With PET-OMat-S (machine-learned potential), we obtain for LiCuS (P4/nmm) an average volume per atom of 14.5 Å3/atom.
Calculations on SiGe (R-3m) with DFT-r2SCAN yield an average volume per atom of 21.4 Å3/atom.
With DFT-PBEsol, we obtain for N8PbSi5 (R-3m) an average volume per atom of 9.4 Å3/atom.
Calculations on Al2SSe (Pmn2_1) (ε_[100] = -1.6%, uniaxial) with PET-OMat-S (machine-learned potential) yield an average volume per atom of 25.1 Å3/atom.
Calculations on GeSi4Sn3 (Cm) (+2.4% biaxial strain parallel to (001)) with DFT-PBE yield an average volume per atom of 26.9 Å3/atom.
Calculations on Mg4O7Zn3 (R3m) (at 4 GPa) with DFT-PBE yield an average volume per atom of 9.6 Å3/atom.
With MACE-MPA-0+D3(BJ) (machine-learned potential), we obtain for MgO3Zn2 (Cm) (+2% biaxial strain parallel to (010)) an average volume per atom of 12.3 Å3/atom.
With SevenNet-l3i5 (machine-learned potential), we obtain for Hg2MgSe4Zn (I-42m) an average volume per atom of 28.1 Å3/atom.
Calculations on wurtzite aluminum nitride (P6_3mc) (ε_[11-20] = -2.25%, uniaxial) with MEAM (force field) yield an average volume per atom of 10.4 Å3/atom. As measured, unstrained AlN (P63mc) has a volume of 10.43 Å³/atom (diffraction).
Calculations on zinc-blende GaSb (F-43m) with DFT (LDA) yield an average volume per atom of 28.1 Å3/atom.
With SevenNet-l3i5+D3(BJ) (machine-learned potential), we obtain for O6Si2Zr (C2) an average volume per atom of 15.4 Å3/atom.
Calculations on HfO4V (Pc) (at 7.5 GPa) with MACE-MPA-0 (machine-learned potential) yield an average volume per atom of 10.6 Å3/atom.
Calculations on Ge2SiSn (R3m) with GFN1-xTB (tight binding) yield an average volume per atom of 25.3 Å3/atom.
With PBE+U, we obtain for CaF4OV (Fdd2) an average volume per atom of 15.4 Å3/atom.
With DFT-PBEsol, we obtain for HfSrZn2 (P4/mmm) (ε_[001] = -2%, uniaxial) an average volume per atom of 21.1 Å3/atom.
Calculations on CoMo2 (Fmmm) with vdW-DF-cx yield an average volume per atom of 13.6 Å3/atom.
Calculations on Nb3P4Ta (C2) (-3% biaxial strain parallel to (010)) with DFT-PBEsol yield an average volume per atom of 15.0 Å3/atom.
Calculations on Ag2AlCo (P4/mmm) (at 2 GPa) with EAM (force field) yield an average volume per atom of 15.3 Å3/atom.
Calculations on AlN4Sc3 (Pm) with SevenNet-l3i5 (machine-learned potential) yield an average volume per atom of 12.8 Å3/atom.
Calculations on Al5As5Ga3N3 (Cm) with DFT-PBEsol yield an average volume per atom of 18.5 Å3/atom.
With DFT-PBEsol, we obtain for GeSi2O6 (C2) an average volume per atom of 13.1 Å3/atom.
With DFT-r2SCAN, we obtain for bcc cesium an average volume per atom of 123.4 Å3/atom. As measured, it has a volume of 110.45 Å³/atom (5 K, diffraction).
With DFT (LDA), we obtain for PbSn (F222) an average volume per atom of 28.7 Å3/atom.
Calculations on FH3HgMg (Amm2) (at 4 GPa) with PW91 yield an average volume per atom of 11.3 Å3/atom.